| crystal | symmetry | system | method | work function Φ [eV] | experimental value |
|---|---|---|---|---|---|
| NiAs-type RhBi | P6_3/mmc, no. 194 | (21-31)-oriented surface | r2SCAN | 4.35 | - |
| rhombohedral MnCr2VTe6 | R-3, no. 148 | (2-1-13)-oriented surface | r2SCAN | 5.16 | - |
| orthorhombic Sc2SbSe | Pmmn, no. 59 | (012)-oriented surface | r2SCAN | 3.07 | - |
| cubic V3Mn3Fe4Si2C2 | F-43m, no. 216 | (100)-oriented surface | r2SCAN | 3.82 | - |
| trigonal TiTa2Co9 | P-3m1, no. 164 | (10-10)-oriented surface | r2SCAN | 4.43 | - |
| Mn2CuAl | P4/mmm | (101) surface | r2SCAN | 4.19 | - |
| Cu3Au-type TiPt3 | - | (211)-oriented surface | r2SCAN | 4.89 | TiPt3 (Pm-3m): work function = 5.02 eV (single crystal, (111) face, ultraviolet photoelectron spectroscopy) |
| hexagonal Mn6Si2B | P-62m, no. 189 | (20-21)-oriented surface | r2SCAN | 4.13 | - |
| orthorhombic Pr3Ni4As4 | Immm, no. 71 | (017)-oriented surface, no spin | r2SCAN | 3.81 | - |
| Fe2AsP | P21/m | (011) surface | PBEsol | 5.04 | - |
| ZrTiVCrGe2 | P21/m | (10-1) surface | r2SCAN | 3.69 | - |
| hexagonal UTi | P6/mmm, no. 191 | (10-14)-oriented surface | r2SCAN | 3.70 | - |
| monoclinic V4Rh | C2/m, no. 12 | (310)-oriented surface | r2SCAN | 4.23 | - |
| ScPtZn2 | Pmmn | (100) surface | r2SCAN | 4.30 | - |
| trigonal Hf3C2N | P-3m1, no. 164 | (01-12)-oriented surface | r2SCAN | 2.98 | - |
| orthorhombic NiTh5N4 | Cmcm, no. 63 | (101)-oriented surface, no spin | r2SCAN | 2.24 | - |
| hexagonal ScNi3H | P6_3/mmc, no. 194 | (10-13)-oriented surface, no spin | r2SCAN | 3.98 | - |
| tetragonal ZrFe2Ge2 | I4/mmm, no. 139 | (116)-oriented surface | r2SCAN | 4.35 | - |
| tetragonal LuCoC | P4/mmm, no. 123 | (210)-oriented surface | r2SCAN | 3.12 | - |
| tetragonal BaB6O | P4/mmm, no. 123 | (001)-oriented surface | r2SCAN | 3.37 | - |
| Er2RhSi2 | C2/m | (20-1) surface | r2SCAN | 3.05 | - |
| Zr3O | P-31m | (2-1-12) surface | r2SCAN | 3.28 | - |
| antifluorite dirhodium phosphide | - | (331)-oriented surface | r2SCAN | 4.68 | - |
| tetragonal Fe6CoPt2 | I4/mmm, no. 139 | (112)-oriented surface | r2SCAN | 4.54 | - |
| rhombohedral Sc4NbS8 | R-3m, no. 166 | (0001)-oriented surface | r2SCAN | 4.11 | - |
| trigonal Nb2Fe | P-3m1, no. 164 | (02-21)-oriented surface | r2SCAN | 3.82 | - |
| hexagonal TiNb3S6 | P6_322, no. 182 | (0001)-oriented surface | r2SCAN | 3.21 | - |
| Mn2FeIr | P4/mmm | (212) surface | r2SCAN | 4.38 | - |
| W2Ga2Al2Si | C2/m | (112) surface | r2SCAN | 4.48 | - |
| LuCo4Ge2 | P42/mnm | (310) surface | r2SCAN | 4.09 | - |
| orthorhombic manganese disulphide (MnS2) | Pnnm, no. 58 | (101)-oriented surface | r2SCAN+rVV10 | 5.55 | - |
| orthorhombic Sc2BiTe | Pbcm, no. 57 | (100)-oriented surface | r2SCAN | 3.44 | - |